According to MACE-MPA-0 (machine-learned potential), K2TaBr6 (No. 225) (under uniaxial strain of -1.2% in the [110] direction) has a V/N of 34.2 Å³/atom.
According to DFT-r2SCAN, Ti2Co5NiAl4 (No. 139) (under uniaxial strain of +1% in the [001] direction) has a density of electronic states g(E) within roughly 0.4 eV on either side of the Fermi level of 0.686 states/eV per atom, an elastic strain energy of 0.780 meV/atom and a uniaxial normal stress (compression negative) of 1.363 GPa.
According to PET-OMAD-S (machine-learned potential), NbNi3 (Pmmn) (-2% uniaxial strain along [100]) has an elastic strain energy of 4.244 meV/atom and a uniaxial normal stress (compression negative) of -5.750 GPa.
At the DFT-PBEsol level, ReSTe (No. 216) (under uniaxial strain of +1.5% in the [110] direction) shows an elastic strain energy of 1.667 meV/atom and a uniaxial normal stress (compression negative) of 1.596 GPa.
According to SevenNet-0 (machine-learned potential), NaClF6 (No. 166) (remark: without LO-TO splitting) has a highest-frequency Γ mode without LO–TO splitting of 542 cm⁻¹.
At the DFT-PBEsol level, Cd3Hg2SSe4 (No. 160) (under uniaxial strain of -1% in the [0001] direction) shows an elastic strain energy of 0.574 meV/atom and a uniaxial normal stress (compression negative) of -0.591 GPa.
At the PET-OMat-S (machine-learned potential) level, Y2Ni6AlTl3 (No. 12) ((100) biaxial strain, ε_∥ = +3%, ε_⊥ = 0) shows an elastic strain energy of 20.09 meV/atom and a mean in-plane normal stress in the tension-positive convention of 5.598 GPa.
According to DFT-HSE06, CaYCo2Si (No. 44) has a bulk modulus B_0 of 80 GPa.
At the DFT-HSE06 level, a two-dimensional (2D) nanosheet of ScGeBiTe4 (biaxially strained in plane by +1.5%) shows a computed min. direct gap of 1.212 eV, a hole eff. mass (directional harmonic avg.) of 0.505 mₑ, an elastic strain energy of 3.283 meV/atom and an average in-plane stress (tensile positive) of 1.594 N/m.
At the HSE12 level, Sc2ZnAl (No. 123) shows a bulk modulus B_0 of 82 GPa.
At the DFT-r2SCAN level, Np2Te5 (No. 137) (under uniaxial strain of +0.5% in the [110] direction) shows a magnetic moment of 0.99 μ_B/atom.
At the DFT-r2SCAN level, double perovskite LiLa2RuO6 ((001) biaxial strain, ε_∥ = +2.4%, ε_⊥ = 0) shows a maximum local spin moment of 2.035 Bohr magnetons, a median optical excitation energy of 6.536 eV, an elastic strain energy of 9.353 meV/atom and a mean in-plane normal stress in the tension-positive convention of 5.208 GPa. In experiments on unstrained LiLa2RuO6 (P21/c), the ordered moment is 2.2 μB (powder, for Ru, neutron diffraction).